First-principles data

Experimentally, In2S3 (R-3c) has a volume of 21.83 Å³/atom (diffraction). According to PET-OMat-S (machine-learned potential), indium sulphide (In$_{2}$S$_{3}$) (space group I4$_{1}$md, no. 109) has a volume of 32 Å³/atom.
At the HSE03 level, ordered Nb2CSe0.5S0.5Te (space group Cm) shows a theoretical band gap of 0.0 eV.
According to DFT (r2SCAN), BeZnCd$_{4}$S$_{6}$ (space group Cm, no. 8) has a density of 4.483 g/cm³, a mean distance to the nearest neighbour of 2.316 Å, a lattice constant a of 6.895 Å, a lattice constant b of 11.93 Å, a lattice constant c of 6.449 Å and a β of the conventional cell of 90.03 °.
At the M08-HX level, ordered PbS$_{0.2}$Te$_{0.8}$ (space group R$\bar{3}$m, no. 166) shows a theoretical smallest direct gap of 3.508 eV.
As measured, TaS2 (Fmm2) has a volume of 35.06 Å³/atom (diffraction). According to rVV10, 4Hb-tantalum(IV) sulfide has a volume of 20 Å³/atom.
In experiments on ScCu2In (Fm-3m), a = 6.362 Å (MnCu2Al type). According to DFT (PBEsol), Heusler ScCu$_{2}$In (space group Fm$\bar{3}$m, no. 225) has a density of 7.542 g/cm³, a mean distance to the nearest neighbour of 2.737 Å, a lattice constant a of 6.322 Å and a mean distance from the Sc site to its 8 nearest neighbours of 2.737 Å.
At the AM05 level, VNb (space group Fd$\bar{3}$m, no. 227) (on the lattice of TaNb) (remark: doubtful) shows a largest spin moment on one atom of 0.314 μB.
According to DFT (r2SCAN), Ti$_{3}$Ru$_{2}$CoAl$_{3}$ (space group P$\bar{6}$2m, no. 189) has a volume of 15 Å³/atom.
According to DFT (r2SCAN), ordered Ge$_{0.25}$Si$_{0.75}$ (space group Pmmn, no. 59) (+3% biaxial strain in the (001) plane) has a longest distance from Ge to its first shell of neighbours of 2.438 Å and a strain normal to the (001) plane of -2.197 %.
According to DFT (PBEsol), Mn$_{5}$Sn (space group Cmmm, no. 65) (on the lattice of Mn5Ge) has a magnetic moment of 0.5 μB/atom.
According to hybrid DFT (HSE06), B$_{4}$N$_{3}$P (space group Pm, no. 6) has a formation energy of -0.6 eV/atom.
At the DFT (LDA) level, gamma-indium monoselenide (space group R3m, no. 160) shows a lowest optical phonon at the zone centre (negative if imaginary) of 39.34 cm⁻¹.
According to DFT (PBEsol), ordered Nb$_{3}$Mo$_{1.5}$W$_{0.5}$ (space group Amm2, no. 38) has a longitudinal speed of sound in a polycrystal of 5.616 km/s, a transverse speed of sound in a polycrystal of 2.715 km/s and an elastic Debye temperature of 356.5 K.
At the DFT (PBEsol) level, Cu$_{2}$HgGeS$_{2}$Te$_{2}$ (space group Fmm2, no. 42) (-0.8% biaxial strain in the (010) plane) (remark: without LO-TO splitting) shows a highest zone-center phonon of 314 cm-1.
At the SOGGA11 level, Sc$_{2}$ZnO$_{4}$ (space group R3m, no. 160) (remark: without LO-TO splitting) shows a highest zone-center phonon of 604 cm-1.
According to DFT (PBEsol), CdHg$_{2}$ZnTe$_{4}$ (space group P$\bar{4}$m2, no. 115) has a volume of 33 Å³/atom.
At the PET-OMAD-S (machine-learned potential) level, Cu$_{2}$ZnHfSe$_{4}$ (space group I$\bar{4}$, no. 82) shows a formation energy of -0.6 eV/atom.
At the DFT (r2SCAN) level, BaLaH$_{5}$ (space group C2/c, no. 15) (remark: without LO-TO splitting) shows a highest zone-center phonon of 1197 cm-1.
According to PET-MAD-S 1.6 (machine-learned potential), TiPtSi (space group P$\bar{6}$2m, no. 189) has a formation energy of -1.0 eV/atom.
According to DFT (PBEsol), Ca$_{2}$BN$_{2}$Cl (space group R$\bar{3}$m, no. 166) has a long-wavelength refractive index (mean over directions) of 1.901 and a birefringence (extraordinary less ordinary index) of 0.103.
At the PET-OMAD-S (machine-learned potential) level, Al2PBi (space group Pmc21) shows a volume of 25 Å³/atom.
At the DFT (r2SCAN) level, SrAgCuSi$_{2}$ (space group F222, no. 22) shows a volume of 19 Å³/atom.
At the MACE-MPA-0 (machine-learned potential) level, B2 zirconium cobalt (remark: not the ground state; without LO-TO splitting) shows a highest zone-center phonon of 129 cm-1.
According to DFT (PBEsol), YVOSe$_{2}$ (space group C2/m, no. 12) (at 10 GPa) has a density of states within about 0.2 eV of the Fermi level of 0.677 states/eV per atom, a spin polarisation near the Fermi level of 90.85 % and a largest spin moment on one atom of 1.617 μB.
According to Stillinger-Weber (force field), Hg$_{2}$Zn$_{4}$S$_{3}$Se$_{3}$ (space group P3m1, no. 156) (-1% uniaxial strain along [0001]) has a lowest optical phonon at the zone centre (negative if imaginary) of 32.08 cm⁻¹.
At the DFT (LDA) level, GeSi4C (space group Cm) shows a lowest optical phonon at the zone centre (negative if imaginary) of 106.3 cm⁻¹.
According to DFT (r2SCAN), Hf$_{4}$Mo (space group R$\bar{3}$m, no. 166) has a resistivity times mean free path, ρλ (along c) of 16.94 10⁻¹⁶ Ω m².
At the r2SCAN+SOC level, Cs$_{2}$SnH$_{6}$ (space group Fm$\bar{3}$m, no. 225) shows a theoretical band gap of 2.2 eV.
As measured, unstrained Ni0.5Pt0.5 (alloy, Fm-3m) has a saturation moment per atom of 0.22 μB (average moment per atom). According to PBEsol+SOC, NiPt (space group R-3m) (+2.25% biaxial strain in the (10-10) plane) has a magnetic moment of 0.5 μB/atom.
At the N12 level, Hg$_{2}$SnSiP$_{4}$ (space group I$\bar{4}$, no. 82) shows a lowest optical phonon at the zone centre (negative if imaginary) of 43.26 cm⁻¹.
At the hybrid DFT (HSE06) level, AgCu8 (space group I4/mmm) (+0.8% biaxial strain in the (001) plane) (remark: doubtful: the k-mesh, or the interpolation on it, may be too coarse) shows a density of states within about 0.2 eV of the Fermi level of 0.233 states/eV per atom.
At the DFT (r2SCAN) level, ScIn$_{2}$GaO$_{6}$ (space group P$\bar{6}$m2, no. 187) shows a lowest optical phonon at the zone centre (negative if imaginary) of 80.40 cm⁻¹, a mean lattice thermal conductivity at 300 K of 13.20 W/(m K), a lattice thermal conductivity across the c axis at 300 K of 14.14 W/(m K), a lattice thermal conductivity along the c axis at 300 K of 11.32 W/(m K) and a mean lattice thermal conductivity at 300 K with a single isotope of each element of 13.23 W/(m K).